DFT results

According to DFT (PBEsol), Zr4PtSi(101) (P4/mcc) (4.2 Å thick film) has a work function φ of 3.8 eV.
According to PET-OMat-S (machine-learned potential), Rh2Pt5(001) (C2/m) (18.2 Å thick film) has an E_surf of 2.1 J m⁻².
At the DFT (PBEsol) level, RhPt2Al3(110) (P4/mmm) (4.1 Å thick film) shows a work function φ of 5.0 eV.
At the DFT-LDA level, TiMo2Ga2 (P4/mbm) (remark: doubtful: it includes the strain energy of another functional's geometry) shows a formation energy of -0.3 eV atom⁻¹.
At the DFT (r2SCAN) level, neutral H in an interstitial position (H_i) in HfSn3O8 (P2) (24 atoms per supercell) shows a calculated largest eigenvalue gap in the neighborhood of the Fermi level of 2.936 eV and a calculated energy gap between occupied and unoccupied states of 0.000 eV.
According to LDA (VWN), Ta substituting for Hf in Hf2NbC3 (P-3m1) (1 in 8) has a density of states within about 0.4 eV of the Fermi energy of 0.262 states/eV per atom.
According to r2SCAN+D3(BJ), Bi6SeS5Te3 (Cm) has an effective mass of electrons of 0.20 m_e.
At the DFT (PBEsol) level, ordered ZnSn0.5Ge0.5WO6 (P-3) shows a K0 of 200 GPa.
According to DFT (r2SCAN), V substituting for Nb in NbPd2Al3 (P4/mmm) (1 in 4) has a unit cell dimension a of 2.925 Å, a unit-cell edge length c of 10.40 Å, an average distance from the dopant site to its 12 nearest neighbors of 2.848 Å and a lattice volume change on a per-atom basis of -1.194 %.
According to hybrid DFT (HSE06), Fe5Co6Si (Immm) has a density of states within about 0.4 eV of the Fermi energy of 0.126 states/eV per atom, a spin polarization around the Fermi energy of 63.45 % and a maximum local spin moment of 3.334 μ_B.
According to r2SCAN+rVV10, a neutral Fe-on-Ga antisite (FeGa) in Fe6IrGa (R-3m) (32 atoms per supercell) has a density of states within about 0.4 eV of the Fermi energy of 0.442 states/eV per atom, a spin polarization around the Fermi energy of -16.37 %, a total spin moment ms of the cell of 70.92 μ_B and a maximum local spin moment of 3.032 μ_B.
According to r2SCAN+rVV10, In incorporated on the Ir sublattice (InIr) in IrSn2 (Fm-3m) (1 out of 8) has a density of states within about 0.4 eV of the Fermi energy of 0.317 states/eV per atom.
According to DFT-LDA, Fe substituting for W (site 2 of 3) in TaW3Se6Te2 (Pmm2) (1 in 6) has a density of states within about 0.4 eV of the Fermi energy of 0.441 states/eV per atom, a spin polarization around the Fermi energy of 22.90 %, a total spin moment ms of the cell of 1.835 μ_B and a maximum local spin moment of 1.867 μ_B.
According to optB88-vdW, the (001) surface of K2CdSnS4 (I-42m) (13.4 Å film) (remark: doubtful: it includes the strain energy of another functional's geometry) has an E_surf of 0.9 J m⁻².
At the v2-sregTM level, a film, in (111) orientation, of Pd6Zn2B (about 9 Å thick, orientation given in the ordered crystal's axes, with platinum in place of the outermost palladium) (remark: doubtful) shows a density of states within about 0.2 eV of the Fermi energy of 0.490 states/eV per atom.
According to DFT (PBEsol), Ba3Al2GeSi(100) (Imm2) (10.7 Å thick film) has a work function φ of 3.0 eV.
At the DFT-LDA level, Bi incorporated on the P sublattice (BiP) in Cr6AlP (Pm-3) (1 out of 4) shows a density of states within about 0.4 eV of the Fermi energy of 0.747 states/eV per atom.
At the DFT (PBEsol) level, a neutral Al interstitial in HfCrAlC (P-6m2) (32-atom cell) shows a density of states within about 0.4 eV of the Fermi energy of 0.588 states/eV per atom, a spin polarization around the Fermi energy of 13.90 % and a maximum local spin moment of 1.156 μ_B.
According to DFT (PBEsol), a film, in (10-10) orientation, of BaRh2In (about 12 Å thick, orientation given in the ordered crystal's axes, with cobalt in place of the outermost rhodium) has a density of states within about 0.2 eV of the Fermi energy of 1.149 states/eV per atom, a spin polarization around the Fermi energy of -26.11 % and a maximum local spin moment of 1.340 μ_B.
According to DFT (PBEsol), TiV2Ir(110) (Ama2) (9.8 Å thick film) has an E_surf of 3.2 J m⁻².
According to DFT (PBEsol), Fe incorporated on the Ni sublattice (FeNi) in BaNiGa2 (Cmcm) (1 out of 8) has a substitutional energy of 1.1 eV.
According to PET-OMAD-S (machine-learned potential), CaAsP2 (P-1) has a formation energy of -0.6 eV atom⁻¹.
At the DFT (r2SCAN) level, SrTiO3(11-20) (R-3) (10.7 Å thick film) shows a valence band maximum below the vacuum level of 6.0 eV. Experimentally, SrTiO3 (cubic perovskite, Pm-3m) has an ionisation energy of 7.5 eV ((001) face, photoelectron spectroscopy).
According to HSEsol, CaAuZn2(001) (Cmcm) (10.2 Å thick film) (remark: doubtful) has a density of states within about 0.2 eV of the Fermi energy of 0.371 states/eV per atom.
At the r2SCAN+SOC level, In incorporated on the Sn sublattice (InSn) in NiCuSn4 (P4/mmm) (1 out of 16) shows a density of states within about 0.4 eV of the Fermi energy of 0.369 states/eV per atom.
According to BEEF-vdW, Cu incorporated on the Ru sublattice (CuRu) in RuZnSn4 (I4/mcm) (1 out of 4) (remark: doubtful) has a density of states within about 0.4 eV of the Fermi energy of 0.420 states/eV per atom.
According to r2SCAN+D3(BJ), Sc4CP2(010) (Pbam) (10.3 Å thick film) has a density of states within about 0.2 eV of the Fermi energy of 0.834 states/eV per atom.
According to N12, BaCu2InSe2S2 (Fmm2) has a V/N of 23 Å³/atom.
According to r2SCAN+D3(BJ), CsNaPtAs2(100) (Cmcm) (13.6 Å thick film) has a calculated direct band gap of 0.739 eV.
According to hybrid DFT (HSE06), Mg substituting for P (site 2 of 5) in BeP2 (C2/c) (1 in 32) (remark: doubtful: it includes the strain energy of another functional's geometry) has a substitutional energy of 2.8 eV.
At the hybrid DFT (HSE06) level, a neutral Pd vacancy (VPd) in MoPd2 (I4/mmm) (27 atoms per supercell) shows a density of states within about 0.4 eV of the Fermi energy of 0.591 states/eV per atom.
According to WC, ScNb2Si2(100) (P4/mbm) (17.1 Å thick film) (remark: doubtful: it includes the strain energy of another functional's geometry) has an E_surf of 2.7 J m⁻².